First-principles data

We ran DFT-r2SCAN on GePtSiTi [Pmc21] and found that its longest Pt–neighbour distance in the first coordination sphere is 2.629 Å.
We ran DFT-r2SCAN on CoFe2Ni [P4/mmm] (+1% equibiaxial strain in (001)) and found that its mean density of states in a window of roughly ±0.2 eV centred on E_F is 0.838 states/eV per atom, its average electron speed at the Fermi level is 3.488 10⁵ m/s, its spin polarisation in the vicinity of the Fermi level is -68.88 % and its largest atomic spin magnetic moment is 3.256 Bohr magnetons.
When Co3NiSi4 [R3] (-3% uniaxial strain along [1-100]) is calculated with PW91, the mean density of states in a window of roughly ±0.2 eV centred on E_F is 0.396 states/eV per atom.
We ran DFT-PBEsol on a 2D form of SSe3W2 (remark: doubtful) and found that its electron affinity (EA) is 3.43 eV.
When AlBaPb [P-6m2] is calculated with PET-MAD-S 1.6 (machine-learned potential), the enthalpy of formation is -0.47 eV/atom.
We ran DFT-r2SCAN on Ni6OF11 [Amm2] and found that its largest atomic spin magnetic moment is 1.810 Bohr magnetons.
In experiments on unstrained Fe3Ga (Fm-3m), the ordered moment is 2.5 μB (for Fe). When Fe3Ga [Pm-3m] (fixed Fe3Si cell) is calculated with DFT-PBEsol, the mean density of states in a window of roughly ±0.2 eV centred on E_F is 0.656 states/eV per atom, the average electron speed at the Fermi level is 2.651 10⁵ m/s, the spin polarisation in the vicinity of the Fermi level is 11.77 % and the largest atomic spin magnetic moment is 2.180 Bohr magnetons.
When Al2N3Y [P-3m1] is calculated with DFT-PBE, the static k value is 38.7.
As measured, O2Si (quartz, P3121) at ambient pressure has a band gap of 9.0 eV (approximate). When quartz (O2Si) [P3221] (under 1.5 GPa) is calculated with GW (G0W0@PBE), the calculated band gap is 8.95 eV.
When AgAu [P-6m2] is calculated with DFT (LDA), the atomic volume is 16.4 Å³/atom.
When Ga2NP [P-4m2] is calculated with DFT-PBE, the atomic volume is 15.9 Å³/atom.
We ran PBE+U on Ag3Ca5EuSi5 [Cm] and found that its largest atomic spin magnetic moment is 6.730 Bohr magnetons.
We ran DFT-PBEsol on CrNbO6SnSr [F-43m] (remark: not the ground state) and found that its largest atomic spin magnetic moment is 2.534 Bohr magnetons.
We ran DFT-r2SCAN on GaN6Sc5 [P4/mmm] and found that its lowest zone-center optical phonon frequency (negative if imaginary) is -112.5 cm⁻¹.
We ran DFT-PBEsol on Cs2F6InRb [Fm-3m] (under uniaxial strain of -4.5% in the [111] direction) and found that its m_e* is 0.50 m₀.
We ran WC on Ba2O6TaTi [P4/mmm] and found that its mean density of states in a window of roughly ±0.2 eV centred on E_F is 0.215 states/eV per atom.
When AlGa3P3Sb [P3m1] (+1.5% equibiaxial strain in (10-10)) is calculated with DFT-PBEsol, the unit-cell parameter c is 13.30 Å, the density is 4.134 g/cm^3, the mean nearest-neighbour (NN) spacing is 2.415 Å, the minimum distance from Sb to its nearest neighbors is 2.570 Å, the longest Sb–neighbour distance in the first coordination sphere is 2.666 Å and the out-of-plane strain normal to (10-10) is -0.985 %.
We ran PET-OMAD-S+D3(BJ) (machine-learned potential) on AlGa2N4Y [Pm] and found that its bulk modulus is 162 GPa.
We ran DFT (LDA) on CuLaO3 [Pm-3m] (starting from the Pm-3m structure) and found that its mean density of states in a window of roughly ±0.2 eV centred on E_F is 0.229 states/eV per atom.
We ran DFT-PBEsol on WMoO6 [Cmcm] (-1.5% biaxial strain in the (001) plane) and found that its atomic volume is 13.6 Å³/atom.
We ran DFT (LDA) on Al3AsNP [P3m1] and found that its atomic volume is 17.1 Å³/atom.
When AsCr2Cu2P [P4mm] is calculated with DFT-PBEsol, the mean density of states in a window of roughly ±0.2 eV centred on E_F is 0.484 states/eV per atom, the spin polarisation in the vicinity of the Fermi level is -0.84 % and the largest atomic spin magnetic moment is 2.355 Bohr magnetons.
When Co2Al5 [P63/mmc] (+3% biaxial strain in the (0001) plane, other dimensions held) is calculated with DFT-PBEsol, the mean density of states in a window of roughly ±0.4 eV centred on E_F is 0.323 states/eV per atom, the strain energy per atom is 23.70 meV atom⁻¹ and the ⟨σ_∥⟩ (tension positive) is 8.847 GPa.
We ran PET-OMAD-S (machine-learned potential) on C3Pb [P-4m2] and found that its atomic volume is 11.7 Å³/atom.
We ran LAK on Li8IrO6 [R-3] (at 2.5 GPa) and found that its largest atomic spin magnetic moment is 0.737 Bohr magnetons.
We ran DFT-PBEsol on O7TeZn4 [F-43m] and found that its bulk modulus is 135 GPa.
When Au7Zn [P2/m] is calculated with PW91 (remark: doubtful: it includes the strain energy of another functional's geometry), the enthalpy of formation is -0.02 eV/atom.
We ran PBE+U on MgAgCrF6 [P321] and found that its net magnetization is 0.33 μB/atom.
In the lab, unstrained Cs2F6FeNa (Fm-3m) shows a volume of 16.68 Å³/atom (diffraction). When Cs2F6FeNa [Fm-3m] (-1.5% equibiaxial strain in (001)) is calculated with SevenNet-0 (machine-learned potential), the atomic volume is 17.2 Å³/atom.
Experiment gives CdSb (Pbca) a density of 6.66 g/cm³. We ran DFT-r2SCAN on CdSb [P4/mmm] and found that its density is 6.977 g/cm^3, its mean nearest-neighbour (NN) spacing is 2.935 Å, its unit cell dimension a is 3.051 Å and its mean Cd-site bond distance (CN = 6) is 3.012 Å.
We ran DFT-PBEsol on Hg2SSeTe2Zn2 [P3m1] (under uniaxial strain of +3% in the [0001] direction) and found that its mean lateral strain ε_lat is -0.814 %.
When C4Hf3Ti [Pm-3m] is calculated with MACE-MPA-0 (machine-learned potential), the enthalpy of formation is -0.95 eV/atom.